Simulation summary

formula  space group  case  functional  remark  result  experiment
Ba4 O9 Pt3  P1, No. 1  -  r2SCAN0  without LO-TO splitting  top optical phonon 679 cm⁻¹  -
Si1 Zr2  I4/mcm, No. 140  -  PBEsol  -  density 6.18 g/cm³; energy above competing phases -39 meV/atom; states at Fermi level 0.51 per eV per atom  density 6 g/cm³ (C16)
Ga2 O5 Zn2  R3m, No. 160  -  r²SCAN  -  density 5.94 g/cm³; energy above competing phases 89 meV/atom; cohesive energy 4.38 eV/atom  -
Sb1 Sc3 Te3  I4_132, No. 214  -  r²SCAN  -  shear modulus 31 GPa; Young's modulus 75 GPa  -
HfVAs  Pnma  -  r²SCAN  -  density 10.43 g/cm³; energy above competing phases -84 meV/atom; cohesive energy 5.52 eV/atom; states at Fermi level 0.37 per eV per atom  -
Ge1 Li2 Mg1 Te4  I-42m, No. 121  (001) surface  r²SCAN  -  surface energy 0.3 J/m²  -
tetragonal perovskite NaTaO3  -  -  r²SCAN  -  shear modulus 121 GPa; Young's modulus 288 GPa  -
Al2SnO5  Cmcm  -  HSE06, on the structure from r2SCANh  -  electronic permittivity in HSE06 3.15  -
Ag2 Ba1 O4  I4_1/a, No. 88  -  r2SCAN+U  -  density 6.55 g/cm³; energy above competing phases -90 meV/atom  -
chalcopyrite ZnSiSb2  -  -  r2SCAN+rVV10  -  lattice thermal conductivity along a at 300 K by the Boltzmann equation in r2SCAN 21.71 W/(m K); lattice thermal conductivity along b at 300 K by the Boltzmann equation in r2SCAN 21.71 W/(m K); lattice thermal conductivity along c at 300 K by the Boltzmann equation in r2SCAN 20.55 W/(m K); free path beyond which half of the heat is carried at 300 K by the Boltzmann equation in r2SCAN 441.1 nm; mean lattice thermal conductivity with one isotope of each element at 300 K by the Boltzmann equation in r2SCAN 21.87 W/(m K); share of the heat-carrying phonons' scattering that is by four-phonon collisions at 300 K by the Boltzmann equation in r2SCAN 15.2 %  -
ZnC2O4N4H6  Pc, No. 7  -  r2SCAN+rVV10  -  energy of formation -0.7 eV per atom  -
NiRh2  Pnma  -  r²SCAN  -  net moment 0.7 μB per atom  -
O4 Sn3  P2_1/c, No. 14  -  HSE06  -  energy of formation -1.4 eV per atom  -
ordered LaSe1.75S0.25  P1, No. 1  -  r²SCAN  -  lattice thermal conductivity along a at 300 K by the Boltzmann equation in r2SCAN 1.94 W/(m K); lattice thermal conductivity along b at 300 K by the Boltzmann equation in r2SCAN 1.71 W/(m K); lattice thermal conductivity along c at 300 K by the Boltzmann equation in r2SCAN 1.94 W/(m K); free path beyond which half of the heat is carried at 300 K by the Boltzmann equation in r2SCAN 19.0 nm; mean lattice thermal conductivity with one isotope of each element at 300 K by the Boltzmann equation in r2SCAN 1.88 W/(m K); share of the heat-carrying phonons' scattering that is by four-phonon collisions at 300 K by the Boltzmann equation in r2SCAN 6.1 %  -
HfCuGeAs  P4/nmm  (112) surface  r²SCAN  -  surface energy 1.2 J/m²  -
Au1 Cs5 K4  I4/m, No. 87  -  r²SCAN  -  energy of formation 0.0 eV per atom  -
delta-Lu6UO12  -  -  r²SCAN  -  density 9.69 g/cm³; energy above competing phases -15 meV/atom; cohesive energy 7.25 eV/atom  -
B2 Ga1 O6 Sc1  R-3, No. 148  -  r²SCAN  -  energy of formation -2.8 eV per atom  -
Ge1 Se1 Sn4 Te4  R3m, No. 160  -  r2SCANh  -  calculated least direct gap 0.74 eV; density 6.09 g/cm³; energy above competing phases 36 meV/atom  -
ZrGeTe  P4/nmm  -  r2SCAN+D4  -  energy of formation -0.9 eV per atom  -
M'-type LuTaO4  -  without spin polarization  r2SCANh  -  volume 12 Å³ per atom  LuTaO4 (P2/c): volume 11.92 Å³/atom (diffraction)
Pt1 Sc1 Sn1  P-62c, No. 190  -  r2SCAN, from the optical spectrum  -  plasma energy of the free electrons 1.91 eV  -
orthorhombic CaSnO3  -  -  r2SCAN with independent particles and HSE06's gap, where absorption reaches 1 per μm  by direct transitions alone, 0.23 eV above the indirect gap  photon energy at which absorption reaches 1 per μm 4.46 eV  -
FeAs2S4  Pnma  -  r²SCAN  -  energy of formation -0.2 eV per atom  -
Sr2PtZn3  Fmmm  -  the Boltzmann equation for a metal (on r2SCAN's electron-phonon coupling, with PBEsol's spin-orbit correction)  -  mean free path of electrons at 300 K in r2SCAN, with any correction for spin-orbit coupling 8.0 nm; phonon-limited resistivity at 300 K in r2SCAN, with any correction for spin-orbit coupling 23.70 μΩ cm; resistivity at 300 K of a square wire 8 nm wide in r2SCAN, with any correction for spin-orbit coupling 30.6 μΩ cm; Drude lifetime of the electrons at 300 K in r2SCAN, with any correction for spin-orbit coupling 11.3 fs; ratio of the highest to the lowest resistivity by direction 3.00; phonon-limited resistivity at 300 K along the best direction 18.02 μΩ cm  -
Zn3ScAlO6  R3m  (01-12) surface  r²SCAN  may be polar  surface energy 1.5 J/m²  -
Ge3 Pb1 Se4  Pm, No. 6  -  r2SCAN+rVV10  -  bulk modulus 31 GPa  -
Sc5 Si1 Te4  R-3m, No. 166  element: Te  r2SCAN+rVV10, harmonic  -  root-mean-square displacement of Te along one axis at 298 K by r2SCAN with dispersion forces 0.0837 Å  -
Ba2MgO3  C2/c  (010) surface  r²SCAN  -  surface energy 0.6 J/m²  -
CaV4O10  Pmm2  -  r2SCAN+U  -  volume 13 Å³ per atom  -
Bi3 O12 Sb1 W2  P1, No. 1  -  r2SCAN, without spin-orbit coupling, at 300 K  -  density-of-states mass of the electrons 3.22 mₑ; density-of-states mass of the holes 5.24 mₑ  -
Hf3 O8 Sr2  C2/m, No. 12  gap: HSE06, wavelength: 589, thickness: 500  r2SCAN with independent particles and HSE06's gap, at long wavelengths  -  long-wave refractive index by independent particles 1.86; long-wave birefringence by independent particles 0.075  -